Computed values

Calculations on MgCu4Sn [F-43m] with r²SCAN yield a calculated density of 7.74 g/cc, a ΔE vs. competing phases of -24 meV/atom, a crystal binding energy relative to isolated atoms of 3.53 eV/atom and an electronic density of states at the Fermi level N(EF) of 0.13 per eV per atom. Calculations on MgZrIr2Sb2 [P-4m2] with r²SCAN yield an atomic volume of 20.9 A^3/atom. Calculations on hexagonal BaLaCu4(0001) [P6/mmm] (another cut) with r²SCAN yield a γ_surf of 0.83 J m-2. Calculations on aluminum-doped 4H-SiC with a doping concentration of 10^18.9 cm⁻³, grown at 1800 °C, an anion share of 1 and a hydrogen pressure of 10^−1 bar with HSE06 defect energies in mass action (remark: hydrogen from H2 or its compound with the anion, whichever gives it the lower chemical potential) yield a decimal logarithm of the hole number density per cubic centimetre of 17.74, a base-10 logarithm of the compensating charge per cubic centimeter of 14.14, a decimal logarithm of the solubility in atoms per cubic centimetre of 19.80 and a supersaturation Δμ of -0.691 eV. Calculations on the 3C-SiC(111) Si face with a mixed CN/As (2:1) termination at a strain of −3% with GGA-PBEsol (remark: counted from the hydrogen-terminated face) yield a change in surface stress of -1.63 N/m. With HSE, we obtain for tetragonal CsHS [I4/m] a calculated VBM–CBM gap of 4.56 eV. Calculations on tetragonal Cd3BeTe4 [P-4m2] with r²SCAN yield a calculated density of 5.59 g/cc, a ΔE vs. competing phases of 48 meV/atom and a crystal binding energy relative to isolated atoms of 2.51 eV/atom. With GGA-PBE, we obtain for CrB-type ThPt an atomic volume of 24.8 A^3/atom. With r²SCAN, we obtain for tetragonal ErCu2Si2 [I4/mmm] a formation enthalpy of -0.62 eV/atom. With PBEsol, we obtain for Si: silicon with 1 P added and 3 Si removed, in charge state −1, structure b8df71 an energy change from the start of 0.63 eV. With r2SCAN+rVV10, we obtain for ThGa2 [I41/amd] an atomic volume of 21.9 A^3/atom. When it is measured, the volume is 21.95 Å³/atom (diffraction). Calculations on orthorhombic CsVO2(OH)2 [Fdd2] with r²SCAN yield a formation enthalpy of -1.97 eV/atom.